Calculated properties

Calculations on orthorhombic Co₄Ta₂Si₃Ge (space group Amm2) with HSE06 yield a formation energy of -0.2 eV per atom.
Calculations on cubic V₆SnSb (space group Pm3̄) with SevenNet-0 (machine-learned potential) yield a bulk modulus of 151 GPa.
Calculations on rhombohedral Sc₂InGaO₆ (space group R3) (ordered R3 structure with 33% unlike-atom pairs) with PBEsol yield an energy relative to the R-3 order with 67% unlike pairs of -5.600 meV/atom.
With LDA, we obtain for austenite (Fe) (-0.5% [110] uniaxial strain) a net magnetic moment of 2.4 μB per atom. As measured, Fe (fcc, Fm-3m) has a saturation moment per atom of 2.5 μB (film, metastable fcc, epitaxial, high-spin, lattice constant 3.65 A).
With revTPSS, we obtain for tetragonal K₂UO₄ (space group I4/mmm) a formation energy of -2.6 eV per atom. When it is measured, the formation enthalpy is -1921 kJ/mol (298.15 K, National Bureau of Standards evaluation of thermochemical measurements).
With vdW-DF3-opt2, we obtain for Nb2TiWC4 (space group P3m1) a formation energy of -0.1 eV per atom.
Calculations on rhombohedral La₂NiVO₆ (space group R3̄) (at p = 1.5 GPa) with PBEsol yield a density of states within about 0.2 eV of the Fermi level of 0.489 states/eV per atom, a spin polarisation near the Fermi level of -99.91 % and a largest spin moment on one atom of 1.389 μB.
Calculations on trigonal InGeP (space group P3m1) ((0001) plane strained biaxially by +0.75%) with SG4 (remark: doubtful: the gap is so narrow that the bands may be crossed or inverted) yield a calculated band gap of 0.0 eV.
Calculations on rhombohedral In (space group R3̄m) with PBEsol yield a volume of 32 Å³ per atom. Experiment gives In (I4/mmm) a volume of 26.02 Å³/atom (diffraction).
With LDA, we obtain for orthorhombic TaSe₂ (space group Fmm2) a density of states within about 0.2 eV of the Fermi level of 0.825 states/eV per atom and a mean Fermi velocity of 2.634 10⁵ m/s.
With HSE06+D3, we obtain for monoclinic NbOBr₂ (space group C2) a volume of 23 Å³ per atom.
With LDA, we obtain for hexagonal Cd₂Cu₂PAs (space group P6̄m2) a formation energy of 0.1 eV per atom.